Calculated properties

L12 NbRu3 [#221], pressurized to 7.5 GPa; optB88-vdW; calculated bandgap energy 0.0 eV; vs experimental value: NbRu3 (phase not stated) at ambient pressure: band gap = 0 eV (a metal, no gap)
O4TaTi [#65]; GGA-PBE; electronic density of states near the Fermi level (within about 0.2 eV) 0.507 states/eV per atom; DOS spin polarization near EF 63.90 %; maximum local spin moment 0.414 μ_B
Cr7Ta6 [#166]; TPSS; electronic density of states near the Fermi level (within about 0.4 eV) 0.896 states/eV per atom
GeHf2O8Zr [#65]; HSEsol; calculated lowest direct band-gap energy E_dir 4.053 eV
K4P2Zn [#166], biaxially strained by +0.5% in the (0001) plane; revPBE; calculated lowest direct band-gap energy E_dir 1.126 eV
In2SeTe, free-standing 2D crystal, uniaxially strained in-plane by -2%, normal to a shortest lattice vector; SevenNet-l3i5 (machine-learned potential); strain-induced change in total energy 1.597 meV per atom; in-plane uniaxial stress (+ tensile, − compressive) -0.656 N/m
tungsten telluride (WTe2), free-standing 2D crystal, uniaxially strained in-plane by +1.6%, normal to a shortest lattice vector; GGA-PBE; valence band maximum below the vacuum level 4.7 eV
GeMg2O6Sn [#146]; AM05; formation energy per atom -2.0 eV atom⁻¹
GeHfNZr [#160]; PET-MAD-S 1.6 (machine-learned potential) (remark: without LO-TO splitting); top zone-centre optical mode 518 cm^-1
MgSn5O6 [P3m1]; GGA-PBE; cell volume per atom 21 Å3/atom
CLi2Sr2Te [#31], +1.6% strain applied along the [100] axis; GGA-PBE; calculated bandgap energy 0.8 eV
Al2As5Ga5P2 [#160], +3% strain applied along the [1-100] axis; GFN1-xTB (tight binding); cell volume per atom 23 Å3/atom
Hf3N7RuZr3 [#107]; PET-OMAD-S (machine-learned potential) (remark: without LO-TO splitting); top zone-centre optical mode 743 cm^-1
TaW2 [Fmmm]; GGA-PBE; incompressibility 266 GPa
Al3CuIn2O8 [#8], biaxially strained by -0.8% in the (001) plane; GGA-PBE; cell parameter a 16.96 Å; unit-cell parameter b 3.243 Å; unit-cell parameter c 5.792 Å; volumetric mass density 5.258 g/cm3; mean distance to the closest neighbouring atom 1.897 Å; shortest Al–X distance (X in the first shell) 1.786 Å
cadmium(II) carbonate (CdCO3) [#167], constrained to the MgCO3 lattice; GGA-PBEsol; mean distance to the closest neighbouring atom 1.435 Å; average Cd-site bond length (6 nearest neighbors) 2.112 Å
AlAsBiIn [#6]; GGA-PBE; incompressibility 43 GPa
HfSi2Ti [#65]; optB86b-vdW (remark: doubtful); mean carrier speed at the Fermi energy 3.794 10⁵ m/s
PbSi3C2Ge2 [Pm]; PET-OMat-S (machine-learned potential); formation energy per atom 0.3 eV atom⁻¹
AuIn5Ni2Pd2 [#6], biaxially strained by +1% in the (001) plane; GGA-PBEsol (remark: doubtful); electronic density of states near the Fermi level (within about 0.2 eV) 0.410 states/eV per atom; strain-induced change in total energy 1.593 meV per atom
tantalum monocarbide (TaC) [#194]; r²SCAN; cell volume per atom 13 Å3/atom; vs experimental value: TaC (Fm-3m): volume = 11.04 Å³/atom (diffraction)
Al7GaP8 [#160]; GGA-PBEsol; electron band mass 0.33 mₑ
Zr2S3Se, sheet, +1.6% biaxial strain in its plane; GLLB-SC (remark: doubtful); harmonic mean of the directional hole effective masses 1.458 mₑ
Sc2CoSiN4 [P-6m2]; GGA-PBEsol; cell parameter a 3.240 Å; unit-cell parameter c 9.910 Å; volumetric mass density 4.293 g/cm3; mean distance to the closest neighbouring atom 1.919 Å
KO6ScSn2 [#123]; AM05; calculated lowest direct band-gap energy E_dir 2.387 eV
Al2SeTe [#160]; PBE0@PBE; calculated bandgap energy 2.2 eV
cubic perovskite magnesium metatitanate; rigid-ion Morse (force field); polycrystalline longitudinal sound velocity 9.269 km/s; vt (polycrystal) 5.345 km/s; θD^el 792.8 K; vs experimental value: MgTiO3 (R-3): Debye temperature = 687 K (from elastic constants, from the density and sound velocities measured by Liebermann); MgTiO3 (ilmenite structure, R-3): longitudinal speed of sound = 8.38 km/s (polycrystal), transverse speed of sound = 4.49 km/s (polycrystal)
Ni3Pd [#65], biaxially strained by -2.4% in the (100) plane; MEAM (force field); cell volume per atom 12 Å3/atom
Fe2PtNi [P4mm], +2% uniaxial strain along [001]; MACE-MPA-0 (machine-learned potential); cell volume per atom 13 Å3/atom
BrI3Sr2 [#156]; BLYP+D3; cell volume per atom 44 Å3/atom
KNi2O4Rb3 [#38], biaxially strained by -1.2% in the (001) plane; HSE; calculated bandgap energy 3.8 eV
SrAl4 [I4/mmm], +1.6% biaxial strain in the (100) plane; r²SCAN; electronic density of states near the Fermi level (within about 0.2 eV) 0.243 states/eV per atom; strain-induced change in total energy 3.861 meV per atom; ⟨σ∥⟩ (tension positive) 1.709 GPa